Simulation summary

| crystal | space group | system | method | remark | result | observed |
|---|---|---|---|---|---|---|
| Ag3O10W3 | No. 10 | - | DFT (PBEsol) | - | density ρ 7.99 g/cm³; Fermi-level density of states 0.16 per eV per atom | - |
| CuF7LiV | No. 5 | - | r2SCAN+U | - | ΔEf -2.69 eV/atom | - |
| CTa | No. 194 | compare: structure | DFT (PBEsol) | - | DFT energy gap at the PBEsol level 0.00 eV | - |
| Li2BaW2O8 | P-3 | - | an optimally tuned hybrid (PBE-based) | - | tuned fraction of short-range exact exchange 31.3 %; mean-square spread of the Wannier orbital chosen for optimal tuning 3.28 Å² | - |
| LuMnNi4 | No. 216 | - | r2SCAN meta-GGA | - | ΔEf -0.35 eV/atom | - |
| F8HgLu2 | No. 12 | - | r2SCAN meta-GGA | - | net spin moment 0.00 μ_B/atom | - |
| MnRuH2 | R-3m | - | r2SCAN meta-GGA | - | calculated Eg 0.00 eV | - |
| O12Sc4Zr3 | No. 146 | - | r2SCAN meta-GGA | - | ΔEf -3.79 eV/atom | - |
| SrPtSi3 | I4mm | - | r2SCAN meta-GGA | - | net spin moment 0.00 μ_B/atom | - |
| LaLuF6 | P21/m | - | r2SCAN meta-GGA | - | net spin moment 0.00 μ_B/atom | - |
| 2H-SSeW | No. 186 | - | HSE06 hybrid DFT | - | calculated min. direct gap 2.11 eV | SSeW (alloy, P63/mmc): optical gap 1.77 eV (1 layer, micro-photoluminescence peak) |
| Ba2CeO6Pt | No. 225 | - | r2SCAN meta-GGA | - | net spin moment 0.00 μ_B/atom | - |
| Co3FeZr2 | No. 166 | - | DFT (PBE) | - | density ρ 8.23 g/cm³; energy above the convex hull of competing phases -5 meV atom⁻¹; cohesive energy Ec 5.72 eV/atom; Fermi-level density of states 1.04 per eV per atom | - |
| O6Pa2RbSr | No. 11 | - | r2SCAN meta-GGA | the magnetic order is undecided | max. atomic moment 0.40 μ_B; net magnetization 0.07 T; Fermi-level spin polarization magnitude 100 %; energy of the lowest non-ferromagnetic order relative to the ferromagnetic state 0.0 meV per magnetic atom | - |
| BeNa2O4Si | No. 7 | - | r2SCAN meta-GGA | - | density ρ 2.87 g/cm³; energy above the convex hull of competing phases 9 meV atom⁻¹; cohesive energy Ec 5.42 eV/atom | - |
| FeNa2O6Te | No. 163 | - | r2SCAN+U | the magnetic order is undecided | net spin moment 0.20 μ_B/atom | - |
| Bi25O24Cl27 | Cm | - | r2SCAN+rVV10 | - | ΔEf -1.46 eV/atom | - |
| Ba2S6TiZr | No. 186 | - | HSE06 hybrid DFT | - | calculated Eg 0.68 eV | - |
| Br2H6N2 | No. 166 | - | rev-vdW-DF2 | - | density ρ 2.58 g/cm³ | - |
| Fe3Ge3Ni6O16 | No. 5 | - | r2SCAN meta-GGA | - | volume 10.1 Å³/atom | - |
| BrClPt | No. 4 | - | r2SCAN+D4 | - | net spin moment 0.00 μ_B/atom | - |
| Ruddlesden-Popper SrLa2Al2O7 | I4/mmm | - | r2SCAN meta-GGA | - | net spin moment 0.00 μ_B/atom | - |
| BeMnCl4 | I-4 | double counting: following, kelvin: 600 | PBEsol+DMFT at 600 K | - | proportion of states on the magnetic ions at the poorer edge of the DMFT band gap, defined as 0 if the gap is absent or set by a broad band 43 %; mean persistent Mn moment (DMFT) 4.9 μ_B | - |
| Cu2Mn4SnTi | No. 139 | - | r2SCAN+rVV10 | - | volume 14.8 Å³/atom | - |
| F6K2MnPd | No. 123 | - | r2SCAN+U | - | volume 15.1 Å³/atom | - |
| β-LiO2Rh | - | - | r2SCAN meta-GGA | - | density ρ 6.18 g/cm³; energy above the convex hull of competing phases 8 meV atom⁻¹; cohesive energy Ec 4.59 eV/atom | - |
| Na4IrO4 | Pmmm | - | r2SCAN meta-GGA | - | max. atomic moment 1.02 μ_B; net magnetization 0.00 T; energy of the lowest non-ferromagnetic order relative to the ferromagnetic state -45.6 meV per magnetic atom | - |
| BMnNbO5 | No. 15 | - | r2SCAN+U | - | volume 10.6 Å³/atom | - |
| AlO6Sr2Ta | No. 148 | - | DFT (PBE) | - | net spin moment 0.00 μ_B/atom | - |
| C8Na | No. 10 | - | r2SCAN+rVV10 | - | net spin moment 0.00 μ_B/atom | - |
| BaLu2O4 | No. 227 | - | r2SCAN+rVV10 | - | shear modulus G 33.1 GPa; tensile modulus 91.1 GPa | - |
| CsAgC4Cl2 | Pm | - | r2SCAN+rVV10 | - | volume 18.8 Å³/atom | - |